First-principles data

formula	symmetry	case	functional	remark	result	observed
WSi2 (tungsten silicide)	-	film, in (0001) orientation,, approximately 9 Å thick, with Cu on the outermost Si sites	DFT-PBE	-	theoretical energy gap 0.00 eV	-
CoCu2(0001) surface	P-3m1, trigonal	12.7 Å thick film	revPBE	-	work function 4.70 eV	-
GeSi13	R3m, rhombohedral	neutral silicon vacancy (site 10 of 13), 42-atom host supercell, Si-rich regime	DFT-PBEsol	doubtful: it includes the strain energy of another functional's geometry	formation energy E_f 3.51 eV	-
ScB3O6	C2, monoclinic	-	DFT-PBE	-	cell parameter a 6.101 Å; lattice constant b 5.985 Å; lattice parameter c 6.533 Å	-
MoRu2Al	Fm-3m, cubic	-	DFT-PBEsol	-	cell parameter a 6.057 Å; density 9.714 g/cc; mean nearest-neighbour (NN) spacing 2.623 Å; shortest interatomic distance 2.623 Å	-
zinc-blende indium mononitride(110) surface	-	7.1 Å thick film	DFT-PBE	-	CBM depth below vacuum 4.61 eV	InN (P63mc): electron affinity 5.8 eV (approximate value)
TiSi2TaC4	P3m1	-	RPBE	doubtful: the average over energy may be far from the value at the Fermi level itself, and can even change the other way	electronic density of states near the Fermi level (within about 0.4 eV) 0.226 states/eV per atom	-
3R-MoTe2	R3m	-	GLLB-SC	-	theoretical E_g (direct) 1.359 eV	MoTe2 (P63/mmc): smallest direct gap 1.06 eV (spectroscopic ellipsometry)